AgInSSe (I212121), Al-for-In substitution, substituted fraction x = 1/8 by DFT-HSE06 => calculated largest spacing between adjacent energy levels near the Fermi level 1.414 eV, calculated energy gap between occupied and unoccupied states 1.414 eV
PbBiO2F (P21/m), Li substituting for Pb, 1 in 6 by DFT-r2SCAN => calculated largest spacing between adjacent energy levels near the Fermi level 2.766 eV, calculated energy gap between occupied and unoccupied states 0.000 eV
Ag2O3 (Fdd2), Sc-for-Ag substitution, substituted fraction x = 1/12 by DFT-HSE06 => calculated largest spacing between adjacent energy levels near the Fermi level 1.649 eV, calculated energy gap between occupied and unoccupied states 1.649 eV
Pb3CdSSe3, two-dimensional crystal by DFT-PBEsol => calculated largest spacing between adjacent energy levels near the Fermi level 1.028 eV, calculated energy gap between occupied and unoccupied states 1.028 eV
Ti2Si3C5 (Imm2), neutral Si-on-Ti antisite, 50-atom cell by DFT-PBEsol (remark: doubtful: the cell isn't fully relaxed) => calculated largest spacing between adjacent energy levels near the Fermi level 1.110 eV, calculated energy gap between occupied and unoccupied states 1.110 eV
GaAl7N4P4 (Cm) by PBEsol0 => calculated largest spacing between adjacent energy levels near the Fermi level 1.017 eV, calculated energy gap between occupied and unoccupied states 1.017 eV
HgS (P42/mnm), neutral S-on-Hg antisite, 32 atoms/cell by M06-HF (remark: doubtful) => calculated largest spacing between adjacent energy levels near the Fermi level 5.012 eV [measured: undoped HgS (phase not stated): band gap = 2.0 eV (pigment vermilion)]
CuBS2 (I-42d), As substituting for Cu, 6.25% As by DFT-HSE06 => calculated largest spacing between adjacent energy levels near the Fermi level 1.762 eV, calculated energy gap between occupied and unoccupied states 1.762 eV [measured: CuBS2 (I-42d): optical gap = 3.61 eV (at an unstated temperature, by diffuse reflectance, on a powder)]
In4Ga3AlSb8 (Pm), neutral In-on-Ga antisite (site 2 of 3), 32 atoms/cell by r²SCANh => calculated largest spacing between adjacent energy levels near the Fermi level 0.578 eV, calculated energy gap between occupied and unoccupied states 0.578 eV
SrIn2P2 (R-3m) by DFT-HSE06 => calculated largest spacing between adjacent energy levels near the Fermi level 0.893 eV, calculated energy gap between occupied and unoccupied states 0.893 eV
ordered Hf0.25Ti0.75O2 (Cm), neutral vacancy on the O sublattice (site 5 of 8), 36 atoms/cell by GW (G0W0 from r²SCAN) => calculated largest spacing between adjacent energy levels near the Fermi level 2.155 eV
Sr2LuBiO6 (R-3) by DFT-HSE06 => calculated largest spacing between adjacent energy levels near the Fermi level 3.528 eV, calculated energy gap between occupied and unoccupied states 3.528 eV
Sn2PtS2Se4 (P3m1), neutral S-on-Se antisite (site 3 of 4), 63-atom cell by revTPSS => calculated largest spacing between adjacent energy levels near the Fermi level 0.259 eV, calculated energy gap between occupied and unoccupied states 0.259 eV
Sc3PdAg3O8 (C2/m), Hg substituting for Ag (site 2 of 2), 1 in 6 by vdW-DF2 => calculated largest spacing between adjacent energy levels near the Fermi level 0.793 eV, calculated energy gap between occupied and unoccupied states 0.000 eV
rhombohedral BaTiO3 (R3m), Cs substituting for Ba, 1 in 7 by DFT-PBEsol => calculated largest spacing between adjacent energy levels near the Fermi level 2.448 eV, calculated energy gap between occupied and unoccupied states 0.000 eV [measured: undoped BaTiO3 (P4mm): band gap = 3.2 eV]
tetradymite-type Sb2SeTe2 (R-3m), W-for-Sb substitution, substituted fraction x = 1/14 by DFT-HSE06 => calculated largest spacing between adjacent energy levels near the Fermi level 0.417 eV, calculated energy gap between occupied and unoccupied states 0.417 eV, M_tot per cell 3 μB, largest on-site spin moment 1.758 μB [measured: undoped Sb2SeTe2 (R-3m): band gap = 0.34 eV (296 K, optical transmission)]